DFT results

formula  symmetry  system  method  remark  magnetic moment per atom [μ_B/atom]  measured
EuPtGe3  I4mm  -  optPBE-vdW  -  1.35  saturation moment per atom 1.3 μB (BaNiSn3-type tetragonal, single crystal, in a saturating field, 1.85 K, magnetisation)
NbNi8  -  (100) film, about 11 Å thick ({110} on the underlying cubic axes), with Co for the outermost Ni  HSE06 hybrid DFT  -  0.71  -
CaMnFeSi₂  I4̄m2  -  v2-sregTM  -  0.72  -
MnS₂  R3̄m  two-dimensional structure, 1-layer-thick film  rVV10  -  0.98  -
Co2NiAl4  R3m  (11-20) surface, 4.1 Å film  GGA-PBEsol  -  0.22  -
TaFeGe  P-62m  (10-10) surface, 16.1 Å film  GGA-PBEsol  -  0.17  -
Co₃Cu₃Sn₂  Pmmm  -  BEEF-vdW  doubtful  0.21  -
Co₂C(110) slab  Pnnm  film thickness 6.1 Å  GGA-PBEsol  -  0.34  -
CoPd₃Ni₃  Imm2  -  GGA-PBEsol  -  0.71  -
PrRh2Si2  I4/mmm  (100) surface, 4.0 Å film  PBEsol+U+SOC  -  0.42  -
GdLa₂O₃  -  film with its surfaces parallel to the (101̄0) planes, ≈9-Å-thick layer with the outermost La substituted by Y, indices in the ordered crystal's lattice basis  HSE06 hybrid DFT  -  1.23  -
UAuSn  P63/mmc  (11-20) surface, 7.5 Å film  r2SCAN meta-GGA  -  1.06  -
Ba2UNiO6  Fm-3m  -  TM  -  0.20  -
Cu₂MnSiS₄(100) slab  I4̄2m  film thickness 5.3 Å  r2SCAN meta-GGA  -  0.62  -
BaOsFeO₆  P312  -  r2SCAN meta-GGA  doubtful: the run may have ended in a false, metastable or unconverged electronic or spin state  0.22  -
Mn₂CrCGe(100) slab  I4/mcm  film thickness 7.8 Å  r2SCAN meta-GGA  -  1.36  -
BaLaFeO₄(100) slab  I4mm  film thickness 7.5 Å  r2SCAN meta-GGA  -  0.71  -
Co₄PdAl₅(101) slab  P4/mmm  film thickness 5.5 Å  LDA+SOC  -  0.27  -
CoPdNi₂(112̄0) slab  P3m1  film thickness 3.9 Å  GGA-PBEsol  -  0.94  -
Sr₂Fe₂OSe₂F₂(100) slab  I4/mmm  film thickness 4.0 Å  HSEsol  -  0.89  -
TiMn₂Al  Fm3̄m  -  PBEsol+SOC  doubtful  0.74  -
Cu2BrCl3  Pm  -  rev-vdW-DF2  -  0.14  -
Co5Ge3  P63/mcm  (10-11) surface, 9.3 Å film  HSE06 hybrid DFT  -  0.93  -
V₂CdCl₆  C2/m  two-dimensional structure, 2 monolayers  r2SCAN+rVV10  not the ground state  0.67  -